Formula  Symmetry  Case  experiment  Theory  Result
perovskite LuGaO₃  -  -  LuGaO3 (phase not stated): density 8.8 g/cm³  r2SCAN  ρ_calc 9.12 g/cm³; energy above the convex hull of competing phases 35 meV atom⁻¹; cohesive energy 6.11 eV per atom
Mn₂NBr  No. 166  -  -  r2SCAN  ρ_calc 5.63 g/cm³; cohesive energy 3.76 eV per atom
Co₅(PO₄)₃  No. 1  -  -  r2SCAN  ρ_calc 3.53 g/cm³; cohesive energy 5.11 eV per atom; electronic density of states at the Fermi level N(E_F) 0.219 per eV per atom
ScPtAl  Pnma  -  -  r2SCAN  formation enthalpy -1.2 eV per atom
Na₅GaGe₂  No. 11  -  -  DD-RSH-CAM with spin-orbit coupling  theoretical minimum direct energy gap less the fundamental gap with the dielectric-dependent range-separated hybrid DD-RSH-CAM 0.60 eV
PrMg₅Pt₂  No. 71  -  -  r2SCAN  formation enthalpy -0.7 eV per atom
NaPO2F2  P-421m  -  -  rev-vdW-DF2  atomic volume 16 A^3/atom
NaBaCd₄  No. 186  -  -  r2SCAN  formation enthalpy -0.3 eV per atom
Sc₄AsP₂  No. 122  -  -  r2SCAN  atomic volume 18 A^3/atom
CsMoBr₃  No. 187  -  -  r2SCAN+rVV10  atomic volume 30 A^3/atom
Li₂WO₄ (lithium tungstate)  No. 13  -  -  HSE06  magnetic moment per atom 0.0 μB/atom
LaGdCuO₄  No. 107  -  -  r2SCAN  ρ_calc 7.42 g/cm³; energy above the convex hull of competing phases 6 meV atom⁻¹; cohesive energy 6.18 eV per atom
La₃Pt₂Si₆  No. 115  -  -  r2SCAN  theoretical E_gap 0.0 eV
tetragonal dimanganese boride  No. 140  double counting: fixed, kelvin: 600  -  PBEsol+DMFT at 600 K with a fixed double counting  magnetic-ion character at the poorer band edge in DMFT, set to 0 if gapless or if a wide band determines the gap 0.0 %
WFeP₂  No. 194  -  -  r2SCAN  G 137.2 GPa; Young's modulus 333 GPa
RbCuHfTe3  Cmcm  no spin  -  PBE  formation enthalpy -0.8 eV per atom
huntite-type lanthanum iron borate  -  -  -  r2SCAN+U  theoretical direct band gap 2.63 eV
Tl₅S₂Cl  No. 140  -  -  r2SCAN+rVV10  magnetic moment per atom 0.0 μB/atom
V₆Ge₂Si  No. 189  -  -  r2SCAN  atomic volume 14 A^3/atom
Co₄SiP₃  No. 6  -  -  r2SCAN  formation enthalpy -0.5 eV per atom
CaCl2  R-3m  -  CaCl2 (Pnnm): volume 28.09 Å³/atom (diffraction)  r2SCAN+rVV10  atomic volume 27 A^3/atom
Nb2O3  P4/m  -  -  r2SCAN  ρ_calc 6.41 g/cm³; cohesive energy 6.78 eV per atom; electronic density of states at the Fermi level N(E_F) 0.28 per eV per atom
Fe₃Ir₄Al  No. 123  -  -  r2SCAN  formation enthalpy -0.4 eV per atom
Cs₂BiAuF₆  No. 225  -  -  r2SCAN  clamped-ion permittivity ε_∞ computed with the r2SCAN functional 3.27
FeTaO4  C2/m  -  FeTaO4 (P42/mnm): ordered moment 2.96 μB (for Fe, 77 K)  r2SCAN  maximum on-site magnetic moment 3.80 Bohr magnetons; magnetic polarization J 0.00 T; ferromagnetic stabilization energy relative to the lowest competing magnetic order -117 meV per magnetic atom
RbGaSb₂  No. 9  -  -  HSE06  theoretical direct band gap 1.66 eV
LiFe(SeO₃)₂  No. 122  -  -  r2SCAN+U  ρ_calc 3.68 g/cm³; energy above the convex hull of competing phases -25 meV atom⁻¹
Mg₂MnH₇  No. 42  -  -  PBE  formation enthalpy -0.2 eV per atom
ZnCrF5  C2/c  -  -  r2SCAN+U  formation enthalpy -2.8 eV per atom
K₂HgTe₂  No. 72  -  -  r2SCAN  magnetic moment per atom 0.0 μB/atom
GdIrB₄  No. 65  -  -  r2SCAN  atomic volume 10 A^3/atom
simple cubic phosphorus  -  -  P (Cmce): volume 19.03 Å³/atom (293 K, diffraction)  r2SCAN+rVV10  atomic volume 14 A^3/atom